Simulation summary

| formula | space group | case | functional | result | measured |
|---|---|---|---|---|---|
| cubic VCrMnGe | F-43m | - | MACE-MPA-0 (machine-learned potential) | cell volume per atom 12.3 Å³/atom | - |
| C6H3F3 | C2/c | at 2 GPa | HSE06+D3 | cell volume per atom 9.7 Å³/atom | C6H3F3 (C2/c) at ambient pressure: volume = 11.65 Å³/atom (233 K, diffraction) |
| B-Ta2O5 | C2/c | uniaxial ε_[100] = +2.25%, ε⊥ = 0 | HSE06 | theoretical band gap 4.46 eV | unstrained Ta2O5 (phase not stated): band gap = 4.2 eV (300 K) |
| C5H5BO4 | P21/c | +2.4% biaxial strain in the (001) plane | rVV10 | cell volume per atom 9.9 Å³/atom | unstrained C5H5BO4 (P21/c): volume = 10.04 Å³/atom (100 K, diffraction) |
| rhombohedral B5AlN4Sb2 | R3 | - | LDA | density of electronic states g(E) within roughly 0.4 eV on either side of the Fermi level 0.084 states/eV per atom | - |
| Cu3SbTe4 | I-42m | - | HSE06 | density of electronic states g(E) within roughly 0.2 eV on either side of the Fermi level 0.112 states/eV per atom | - |
| monoclinic RaSrSTe | Cm | - | PET-MAD-S 1.6 (machine-learned potential) | arithmetic mean of the Voigt and Reuss shear moduli 18.58 GPa; Hill Young's modulus EH 48.18 GPa; largest normal-mode wavenumber at the simulation cell's Brillouin-zone center 235.8 cm^-1; energy relative to the R3m ordering 23.54 meV/atom; Poisson's ratio (Voigt–Reuss–Hill average) 0.296; longitudinal sound velocity vl (polycrystalline) 3.461 km/s | - |
| monoclinic CrZn6Ga6 | C2/m | - | PBEsol | magnetic moment 0.20 μ_B/atom | - |